[HSE06] Ir5CoNb2 (I4/mmm, No. 139): volume per atom = 14.2 A^3/atom
[r2SCAN] Lu3YSi4 (Cm, No. 8): volume per atom = 20.3 A^3/atom
[MACE-MPA-0 (machine-learned potential)] Cu2Ag2Co3 (R3m, No. 160): volume per atom = 13.4 A^3/atom
[r2SCAN] Pd2CaBa3O6 (C2, No. 5): volume per atom = 16.5 A^3/atom
[r2SCAN] Al2AuPtCa (Fmm2, No. 42): volume per atom = 19.5 A^3/atom
[PET-OMat-S (machine-learned potential)] Zn2Ge2Sb3P (C2): volume per atom = 27.0 A^3/atom
[PET-OMat-S (machine-learned potential)] SnRu2Er (I4/mmm, No. 139): volume per atom = 17.8 A^3/atom
[PBEsol] PdRu4Ti5 (P4/mmm, No. 123): volume per atom = 14.4 A^3/atom
[PET-MAD-S 1.6 (machine-learned potential)] Ge2Si3 (C2/c, No. 15): volume per atom = 21.1 A^3/atom
[PBEsol] Mo2TiSi2Ge4 (C2, No. 5): volume per atom = 14.5 A^3/atom
[PBEsol] CoZr2Ge (P21/m, No. 11): volume per atom = 17.3 A^3/atom
[HSE06] LiGaO2 (lithium metagallate) (I-42d, No. 122): volume per atom = 10.8 A^3/atom [lab value: LiGaO2 (Pna21): volume 10.75 Å³/atom (diffraction)]